Computed values

Formula	Symmetry	System	Theory	Remark	Result	experiment
TiInO3	R3c	-	SCAN	-	N(E) within ~0.2 eV of E_F 0.577 states/eV per atom	-
trigonal Bi2Cd2Te5	#164	+0.75% uniaxial strain along [1-100]	DFT (LDA)	doubtful	N(E) within ~0.2 eV of E_F 0.075 states/eV per atom	-
monoclinic NiPd2PtSi4	#6	-1.5% biaxial strain in the (001) plane	DFT (PBEsol)	-	N(E) within ~0.2 eV of E_F 0.316 states/eV per atom; E(ε) − E(0) 5.293 meV per atom; average in-plane stress (tensile positive) -4.062 GPa	-
cubic Ti2Ni	#225	-	DFT (PBEsol)	-	N(E) within ~0.2 eV of E_F 1.764 states/eV per atom; average Fermi velocity 1.940 10⁵ m/s	-
CsCl-type ZnAu	-	-3.6% biaxial strain in the (001) plane, other dimensions held	DFT (PBEsol)	-	N(E) within ~0.2 eV of E_F 0.221 states/eV per atom; average Fermi velocity 15.44 10⁵ m/s; E(ε) − E(0) 42.68 meV per atom; average in-plane stress (tensile positive) -13.16 GPa	-
tetragonal RuCa2O4	#139	-	DFT (PBE)	-	N(E) within ~0.2 eV of E_F 0.470 states/eV per atom; spin polarization ratio near the Fermi energy 10.25 %	-
rhombohedral Fe2InYO6	#155	-	WC	-	N(E) within ~0.2 eV of E_F 0.525 states/eV per atom; spin polarization ratio near the Fermi energy -69.33 %; maximum local spin moment 2.673 Bohr magnetons	-
trigonal NiCoMoSi6	#156	-	DFT (PBEsol)	-	N(E) within ~0.2 eV of E_F 0.314 states/eV per atom	-
hexagonal Nb4TaN5	#187	+1% biaxial strain in the (0001) plane	DFT (PBEsol)	-	N(E) within ~0.2 eV of E_F 0.112 states/eV per atom; E(ε) − E(0) 4.996 meV per atom; average in-plane stress (tensile positive) 7.539 GPa	-
rocksalt HfN	#225	-	SCAN	-	N(E) within ~0.2 eV of E_F 0.291 states/eV per atom; average Fermi velocity 11.34 10⁵ m/s; arithmetic mean of the Voigt and Reuss shear moduli 165.8 GPa; VRH Young's modulus 418.4 GPa; C11 637.7 GPa; C12 120.2 GPa	shear modulus 202 GPa (cubic), Young's modulus 411 GPa (rock salt), C11 679 GPa (295 K, neutron scattering), C12 119 GPa (rock salt)
L21 InAg2Sc	-	-	DFT (PBE)	-	N(E) within ~0.2 eV of E_F 0.410 states/eV per atom; average Fermi velocity 6.082 10⁵ m/s; unscreened plasma energy averaged over polarisation directions 4.547 eV; mean ρ_0 × λ over crystal directions 14.90 10⁻¹⁶ Ω m²	-
Sn2TiSSe5	-	nanosheet	DFT (PBE)	-	N(E) within ~0.2 eV of E_F 0.226 states/eV per atom	-
La2Bi	I4/mmm	+2.25% biaxial strain in the (001) plane	DFT (PBEsol)	-	N(E) within ~0.2 eV of E_F 1.411 states/eV per atom; E(ε) − E(0) 8.702 meV per atom; average in-plane stress (tensile positive) 1.937 GPa	-
rocksalt YSe	-	-2.4% biaxial strain in the (001) plane	WC	-	N(E) within ~0.2 eV of E_F 0.484 states/eV per atom; average Fermi velocity 8.417 10⁵ m/s	-
tetragonal ZnPdSr2O4	#123	-	DFT (PBEsol)	doubtful	N(E) within ~0.2 eV of E_F 0.223 states/eV per atom	-
AuCuGe2	P-3m1	+1% biaxial strain in the (10-10) plane	DFT (PBE)	-	N(E) within ~0.2 eV of E_F 0.362 states/eV per atom; average Fermi velocity 9.790 10⁵ m/s; E(ε) − E(0) 1.064 meV per atom; average in-plane stress (tensile positive) 1.111 GPa	-
monoclinic NbHfSe4	#10	at 4 GPa	AM05	-	N(E) within ~0.2 eV of E_F 0.418 states/eV per atom	-
hexagonal RuBr3	#193	-	r2SCAN+D3(BJ)	-	N(E) within ~0.2 eV of E_F 0.699 states/eV per atom	-
orthorhombic WVZr	#74	-0.5% biaxial strain in the (001) plane	DFT (PBEsol)	-	N(E) within ~0.2 eV of E_F 1.105 states/eV per atom; E(ε) − E(0) 0.581 meV per atom; average in-plane stress (tensile positive) -1.097 GPa	-
PtVSi	P63/mmc	+1.5% biaxial strain in the (0001) plane, other dimensions held	DFT (PBEsol)	-	N(E) within ~0.2 eV of E_F 1.003 states/eV per atom; spin polarization ratio near the Fermi energy 11.25 %; maximum local spin moment 0.424 Bohr magnetons; E(ε) − E(0) 10.41 meV per atom; average in-plane stress (tensile positive) 8.100 GPa	-
cubic Zn3Mn	#221	-	DFT (PBEsol)	not the ground state	N(E) within ~0.2 eV of E_F 0.547 states/eV per atom; average Fermi velocity 4.827 10⁵ m/s; spin polarization ratio near the Fermi energy -15.31 %; arithmetic mean of the Voigt and Reuss shear moduli 59.86 GPa; VRH Young's modulus 150.5 GPa; C11 154.1 GPa	-
tetragonal WVO5	#107	at 9 GPa	r2SCAN+SOC	-	N(E) within ~0.2 eV of E_F 0.290 states/eV per atom	-
BaSrNb2O6	P4/mmm	at 3 GPa	DFT (LDA)	-	N(E) within ~0.2 eV of E_F 0.248 states/eV per atom	-
trigonal PbSiGe2	#156	-2% biaxial strain in the (11-20) plane	DFT (PBE)	-	N(E) within ~0.2 eV of E_F 0.172 states/eV per atom; E(ε) − E(0) 6.441 meV per atom; average in-plane stress (tensile positive) -1.960 GPa	-
InFeSe2	I4/mcm	-	DFT (LDA)	doubtful	N(E) within ~0.2 eV of E_F 0.919 states/eV per atom	-
hexagonal Ga2CuSiN4	#187	+1.5% biaxial strain in the (0001) plane	DFT (PBEsol)	-	N(E) within ~0.2 eV of E_F 0.190 states/eV per atom; E(ε) − E(0) 6.920 meV per atom; average in-plane stress (tensile positive) 7.037 GPa	-
orthorhombic Ti5CN4	#71	-2.4% uniaxial strain along [001]	DFT (PBE)	-	N(E) within ~0.2 eV of E_F 0.383 states/eV per atom; E(ε) − E(0) 8.410 meV per atom; stress along the uniaxial loading direction (positive for tension) -11.37 GPa	-
VMoCl6	P-31m	-	RPBE	-	N(E) within ~0.2 eV of E_F 0.588 states/eV per atom; spin polarization ratio near the Fermi energy 76.62 %; maximum local spin moment 1.672 Bohr magnetons	-
tetragonal VW2HfN2	#99	at 8 GPa	DFT (PBEsol)	-	N(E) within ~0.2 eV of E_F 0.403 states/eV per atom	-
hexagonal NbTaN2	#187	+3.6% shear strain between [1-100] and [0001]	DFT (PBEsol)	-	N(E) within ~0.2 eV of E_F 0.195 states/eV per atom; average Fermi velocity 4.557 10⁵ m/s; E(ε) − E(0) 9.286 meV per atom; shear component of the stress tensor 7.912 GPa	-
trigonal CrRe2	#164	+1.2% biaxial strain in the (10-10) plane	DFT (r2SCAN)	-	N(E) within ~0.2 eV of E_F 1.007 states/eV per atom	-
rhombohedral Fe3TiO6	#146	+1% biaxial strain in the (0001) plane	DFT (PBE)	-	N(E) within ~0.2 eV of E_F 0.619 states/eV per atom; spin polarization ratio near the Fermi energy -53.55 %; maximum local spin moment 3.630 Bohr magnetons; E(ε) − E(0) 1.636 meV per atom; average in-plane stress (tensile positive) 3.061 GPa	-